Calculated properties

- orthorhombic Cd<sub>4</sub>SSe<sub>2</sub>Te in Pmm2, no. 25: r²SCAN0 computed direct band gap 2.296 eV
- triclinic AsS₃ScSe in P1, on the lattice of GaAsS3Se: PBEsol computed direct band gap 1.349 eV
- trigonal CaBe<sub>2</sub>P<sub>2</sub> in P-3m1, no. 164: HSEsol computed direct band gap 2.129 eV
- hexagonal diamond Si in P6<sub>3</sub>/mmc, no. 194, +2% isotropic strain within the (11-20) plane: LDA computed direct band gap 0.859 eV; vs expt.: unstrained Si (Fd-3m): smallest direct gap = 3.4 eV (298 K, at Γ)
- RbLiCd3O4 in Cm: LDA computed direct band gap 0.726 eV
- Ba4Tl3InBi4 in Cm: rev-vdW-DF2 computed direct band gap 0.856 eV
- BaGaPO in P3m1: LDA computed direct band gap 1.494 eV
- trigonal ZrSn<sub>2</sub>S<sub>3</sub>Se<sub>3</sub> in P3m1, no. 156, +0.5% isotropic strain within the (0001) plane: DD-r²SCANH computed direct band gap 1.906 eV
- cuprite (Cu<sub>2</sub>O), [110] axis strained uniaxially by -1.5%: rev-vdW-DF2 computed direct band gap 0.588 eV; vs expt.: unstrained Cu2O (cuprite, Pn-3m): band gap = 2.17 eV
- orthorhombic Ag<sub>2</sub>TiSeTe<sub>2</sub> in Cmc2<sub>1</sub>, no. 36: HSE06 computed direct band gap 0.959 eV, hole conductivity effective mass (directional harmonic mean) 0.521 m0
- Pt3HgO6 in Cmmm: HSEsol computed direct band gap 1.108 eV
- Cs2SrF4 in I4/mmm, +0.5% biaxial strain in the (001) plane: HSE06 computed direct band gap 7.609 eV, E<sub>strained</sub> − E<sub>unstrained</sub> 0.242 meV atom⁻¹, average in-plane stress (tensile positive) 0.318 GPa
- rhombohedral Sn<sub>7</sub>S<sub>5</sub>SeTe in R3m, no. 160, using the Pb<sub>7</sub>S<sub>5</sub>SeTe cell parameters: r2SCAN computed direct band gap 0.417 eV
- cubic BeZn<sub>3</sub>Te<sub>4</sub> in P-43m, no. 215, +3% isotropic strain within the (001) plane: HSE06 computed direct band gap 2.396 eV
- rhombohedral Cl₆In₂LaNa in R3: GW (G0W0@HSE06) computed direct band gap 6.065 eV
- cubic Be<sub>3</sub>HgTe<sub>4</sub> in P-43m, no. 215, +1.5% isotropic strain within the (110) plane: B3PW91 computed direct band gap 2.059 eV
- orthorhombic Ti<sub>3</sub>Pt<sub>3</sub>SnSi<sub>2</sub> in Imm2, no. 44: AM05 computed direct band gap 0.968 eV
- tetragonal NaMg<sub>2</sub>AlS<sub>4</sub> in I-42m, no. 121, -1.2% isotropic strain within the (100) plane: HSE06 computed direct band gap 4.559 eV
- CsKH2 in R3m, on the lattice of RbKH2: HSE06 computed direct band gap 3.678 eV
- rhombohedral Al<sub>5</sub>PBi<sub>2</sub>Sb<sub>2</sub> in R3m, no. 160, +1.6% isotropic strain within the (0001) plane: HISS computed direct band gap 0.726 eV, E<sub>strained</sub> − E<sub>unstrained</sub> 5.761 meV atom⁻¹, average in-plane stress (tensile positive) 2.005 GPa
- orthorhombic AlB<sub>2</sub>N<sub>3</sub> in Cmc2<sub>1</sub>, no. 36, +3% isotropic strain within the (001) plane: HSE06 computed direct band gap 5.539 eV
- rhombohedral Hf<sub>2</sub>Si<sub>3</sub>Ge<sub>5</sub> in R3m, no. 160: HSE06 computed direct band gap 0.713 eV
- tetragonal Sr<sub>4</sub>PbSe<sub>5</sub> in I4/m, no. 87: HSE06 computed direct band gap 2.752 eV
- hexagonal CsRbLa<sub>2</sub>O<sub>4</sub> in P-6m2, no. 187: r²SCAN+D3(BJ) computed direct band gap 3.603 eV
- Al3BN4 in P-43m, -0.5% biaxial strain in the (110) plane: DD-RSH-CAM computed direct band gap 5.542 eV
- orthorhombic InAlPAs in Pmm2, no. 25, [001] axis strained uniaxially by +0.75%: evGW0@r²SCAN computed direct band gap 1.728 eV
- trigonal Rb<sub>2</sub>SnH<sub>6</sub> in P-3m1, no. 164: HSE06 computed direct band gap 2.292 eV, hole conductivity effective mass (directional harmonic mean) 0.899 m0, isotropic shear modulus μ (Hill approximation) 9.97 GPa, VRH Young's modulus 24.54 GPa, c<sub>11</sub> 37.77 GPa, c<sub>12</sub> 10.08 GPa
- tetragonal Li<sub>3</sub>SbS<sub>4</sub> in I-42m, no. 121: HLE17 computed direct band gap 2.513 eV
- hexagonal NaGaGe in P6<sub>3</sub>/mmc, no. 194: HSE06 computed direct band gap 0.977 eV
- orthorhombic GaAl<sub>3</sub>P<sub>3</sub>As in Pmm2, no. 25: PBEsol computed direct band gap 1.402 eV
- double perovskite Ba<sub>2</sub>CdTeO<sub>6</sub>: r²SCAN0 computed direct band gap 4.104 eV; vs expt.: Ba2CdTeO6 (I4/m): band gap = 3.3 eV (powder, diffuse reflectance)
- monoclinic AgIn<sub>2</sub>S<sub>3</sub>I in Cm, no. 8: PBEsol computed direct band gap 0.590 eV